First-principles data

## Mo4Se3Te5 [No. 6]
rev-vdW-DF2 results
lattice constant a: 5.967 Å
lattice constant b: 3.447 Å
lattice constant c: 13.70 Å
density: 7.418 g/cm³
mean distance to the nearest neighbour: 2.624 Å
β of the conventional cell: 90.03 °

## Al5Ni3 [No. 123]
GGA-PBEsol results
lattice constant a: 3.838 Å
lattice constant c: 6.910 Å
density: 5.072 g/cm³
mean distance to the nearest neighbour: 2.533 Å
shortest distance from Al to its first shell of neighbours: 2.482 Å
longest distance from Al to its first shell of neighbours: 2.714 Å

## FeSe [No. 194], (0001)-layered antiferromagnetic order
GGA-PBEsol results
lattice constant a: 3.516 Å
lattice constant c: 5.142 Å
density: 8.136 g/cm³
mean distance to the nearest neighbour: 2.403 Å
measured: FeSe (NiAs type, P63/mmc): a = 3.61, c = 5.87 Å; FeSe (hexagonal, P63/mmc): density 6.7 g/cm³ (298 K)

## AsO10PSb2 [No. 5], -1.5% uniaxial strain parallel to [001]
GGA-PBE results
lattice constant a: 6.843 Å
lattice constant b: 8.496 Å
lattice constant c: 7.081 Å
density: 4.539 g/cm³
mean distance to the nearest neighbour: 1.719 Å
shortest distance from P to its first shell of neighbours: 1.553 Å

## WMoO6 [P21/m], -0.75% biaxial strain in the (001) plane
rev-vdW-DF2 results
lattice constant a: 3.811 Å
lattice constant b: 3.710 Å
lattice constant c: 14.38 Å
density: 6.136 g/cm³
mean distance to the nearest neighbour: 1.786 Å
shortest distance from O to its first shell of neighbours: 1.683 Å

## Sc2CO [R-3m], +1.6% biaxial strain in the (0001) plane
r²SCAN results
lattice constant a: 3.295 Å
lattice constant c: 15.77 Å
density: 3.962 g/cm³
mean distance to the nearest neighbour: 2.296 Å
shortest distance from O to its first shell of neighbours: 2.345 Å
longest distance from O to its first shell of neighbours: 2.345 Å

## Fe3Ge5Y2 [No. 72]
GGA-PBE results
lattice constant a: 9.665 Å
lattice constant b: 12.21 Å
lattice constant c: 5.581 Å

## O2Ti(B) [No. 12], biaxial ε∥ = -1.5%, (001) plane
GGA-PBEsol results
lattice constant a: 11.99 Å
lattice constant b: 3.678 Å
lattice constant c: 6.610 Å
density: 3.798 g/cm³
mean distance to the nearest neighbour: 1.840 Å
shortest distance from Ti to its first shell of neighbours: 1.767 Å
measured: TiO2 (C2/m): a = 12.179, b = 3.741, c = 6.525 Å (powder, diffraction, on the paper's own axes); unstrained TiO2 (TiO2(B), monoclinic, C2/m): density 3.73 g/cm³

## HfNb2O10Zr2 [No. 166], biaxial ε∥ = -1%, (0001) plane
GGA-PBE results
lattice constant a: 3.541 Å
lattice constant c: 44.57 Å
density: 7.275 g/cm³
mean distance to the nearest neighbour: 2.176 Å
shortest distance from O to its first shell of neighbours: 2.164 Å
longest distance from O to its first shell of neighbours: 2.517 Å

## Ag2NiSn [No. 59], pressure: 10 GPa
GGA-PBEsol results
lattice constant a: 4.464 Å
lattice constant b: 5.393 Å
lattice constant c: 5.011 Å
density: 10.82 g/cm³
mean distance to the nearest neighbour: 2.667 Å
shortest distance from Ni to its first shell of neighbours: 2.645 Å

## Pd2S2SeTe, free-standing 2D crystal
GGA-PBE results
lattice constant a: 5.695 Å
lattice constant b: 5.861 Å
mean distance to the nearest neighbour: 2.348 Å
height between the outermost atoms: 1.607 Å
shortest distance from Se to its first shell of neighbours: 2.292 Å
longest distance from Se to its first shell of neighbours: 2.460 Å

## InN6Sc5 [No. 12]
GGA-PBE results
lattice constant a: 16.68 Å
lattice constant b: 3.224 Å
lattice constant c: 5.573 Å
density: 4.973 g/cm³
mean distance to the nearest neighbour: 2.244 Å
β of the conventional cell: 109.3 °

## TiTaRu2 [P4/mmm]
GGA-PBE results
lattice constant a: 3.104 Å
lattice constant c: 6.338 Å
density: 11.72 g/cm³
mean distance to the nearest neighbour: 2.691 Å

## CSiSnTa [No. 25], pressure: 20 GPa
GGA-PBE results
lattice constant a: 2.875 Å
lattice constant b: 2.890 Å
lattice constant c: 7.223 Å
density: 9.400 g/cm³
mean distance to the nearest neighbour: 2.085 Å
shortest distance from Ta to its first shell of neighbours: 2.604 Å

## SmPd2Ga2 [I4/mmm], +2% biaxial strain in the (110) plane
LDA results
lattice constant a: 4.068 Å
lattice constant c: 11.04 Å
density: 9.147 g/cm³
mean distance to the nearest neighbour: 2.618 Å
shortest distance from Pd to its first shell of neighbours: 2.494 Å
longest distance from Pd to its first shell of neighbours: 2.494 Å
measured: unstrained SmPd2Ga2 (I4/mmm): a = 4.217, c = 10.414 Å (298 K, diffraction)

## HfZr2TiO8 [I-42m], -3% biaxial strain in the (110) plane
GGA-PBEsol results
lattice constant a: 5.035 Å
lattice constant c: 10.05 Å
density: 7.009 g/cm³
mean distance to the nearest neighbour: 1.970 Å
shortest distance from Hf to its first shell of neighbours: 2.109 Å
longest distance from Hf to its first shell of neighbours: 2.212 Å